{"compound": "Ti3SiSe8", "space_group": "C2/m", "method": "GFN1-xTB (tight binding)", "electronic density of states near the Fermi level (within about 0.4 eV) [states/eV per atom]": 1.155}
{"compound": "SbVN2Cl2", "system": "2D slab, both in-plane lattice constants changed by +1.6%", "method": "GGA-PBEsol", "average distance from each atom to its closest neighbor [Å]": 2.233, "thickness between the outermost atoms [Å]": 6.088, "shortest center-to-vertex distance in the Cl coordination polyhedron [Å]": 2.601, "largest Cl–ligand distance in the first coordination shell [Å]": 2.838}
{"compound": "manganous bromide", "space_group": "No. 12", "system": "biaxially strained by +1.6% in the (001) plane", "method": "LDA+U", "largest single-site spin moment (m_max) [μB]": 4.568, "experiment": "unstrained MnBr2 (trigonal, P-3m1): ordered moment = 5 μB (for Mn, 1.35 K)"}
{"compound": "AuSi2N3", "space_group": "No. 36", "system": "biaxially strained by +1.2% in the (100) plane", "method": "r²SCAN", "largest Si–ligand distance in the first coordination shell [Å]": 1.796, "out-of-plane strain ε_⊥ for the (100) orientation [%]": -0.677}
{"compound": "ScGeSbTe4", "space_group": "No. 119", "method": "GGA-PBEsol", "cell length a [Å]": 5.931, "unit-cell parameter c [Å]": 11.74, "density ρ [g/cm3]": 6.031, "average distance from each atom to its closest neighbor [Å]": 2.925}
{"compound": "Pt3TeS2Se3", "system": "2D slab, both in-plane lattice constants changed by -1%", "method": "GFN1-xTB (tight binding)", "calculated lowest direct band-gap energy E_dir [eV]": 1.274}
{"compound": "Ni6Ge2P", "space_group": "No. 189", "system": "biaxially strained by +2% in the (0001) plane", "method": "r²SCAN", "calculated E_g [eV]": 0.00}
{"compound": "Co2NI", "space_group": "No. 115", "method": "GGA-PBEsol", "density ρ [g/cm3]": 7.053, "average distance from each atom to its closest neighbor [Å]": 2.014, "cell length a [Å]": 3.247, "unit-cell parameter c [Å]": 5.777, "⟨d⟩ from the I site to its 4 NNs [Å]": 2.675}
{"compound": "ordered Hf0.5Ti0.5O2", "space_group": "No. 13", "system": "biaxially strained by +1.6% in the (001) plane", "method": "GGA-PBE", "largest Hf–ligand distance in the first coordination shell [Å]": 2.252, "out-of-plane strain ε_⊥ for the (001) orientation [%]": -1.242}
{"compound": "ordered W0.5Mo0.5S2", "space_group": "No. 160", "system": "ε_[1-100] = -1.5%, uniaxial", "method": "GFN1-xTB (tight binding)", "remark": "doubtful: it relaxed to a cell whose proportions differ from the given one's by over 8%", "hole effective mass (harmonic mean over directions) [mₑ]": 0.687, "ΔE vs. the undeformed cell [meV atom⁻¹]": 2.147, "axial stress under uniaxial loading (tensile positive) [GPa]": -2.673}
{"compound": "V2Mo2O11", "space_group": "No. 166", "method": "HSEsol", "calculated E_g [eV]": 1.68}
{"compound": "RhCu", "space_group": "P-6m2", "method": "r²SCAN", "electronic density of states near the Fermi level (within about 0.2 eV) [states/eV per atom]": 1.015, "average band velocity magnitude at E_F [10⁵ m/s]": 3.625, "near-E_F spin polarization [%]": -40.39, "largest single-site spin moment (m_max) [μB]": 0.439}
{"compound": "ordered Zr0.5Ti0.5O2", "space_group": "No. 119", "system": "biaxially strained by -0.8% in the (001) plane", "method": "GGA-PBE", "lowest zone-center optical phonon frequency (negative if imaginary) [cm⁻¹]": -137.3, "relative permittivity ε_r (electronic contribution, averaged over directions)": 5.569}
{"compound": "rock-salt columbium carbide", "space_group": "No. 225", "method": "GGA-PBE", "electronic density of states near the Fermi level (within about 0.2 eV) [states/eV per atom]": 0.372, "average band velocity magnitude at E_F [10⁵ m/s]": 8.019, "G_Hill [GPa]": 202.2, "VRH Young's modulus [GPa]": 495.9, "single-crystal elastic constant C11 [GPa]": 664.1, "single-crystal elastic constant C12 [GPa]": 121.0, "experiment": "shear modulus = 200 GPa (cubic, 293 K), Young's modulus = 580 GPa, C11 = 620 GPa (rock salt, single crystal), C12 = 200 GPa (rock salt, single crystal)"}
{"compound": "ZB indium monoarsenide", "method": "GGA-PBE", "remark": "without LO-TO splitting", "highest-frequency Γ mode without LO–TO splitting [cm⁻¹]": 201, "experiment": "highest zone-centre phonon = 214.8 cm⁻¹"}
{"compound": "ordered Ta0.5Nb0.5", "space_group": "No. 65", "system": "fixed TaMo cell", "method": "PET-OMat-S (machine-learned potential)", "remark": "without LO-TO splitting", "highest-frequency Γ mode without LO–TO splitting [cm⁻¹]": 196}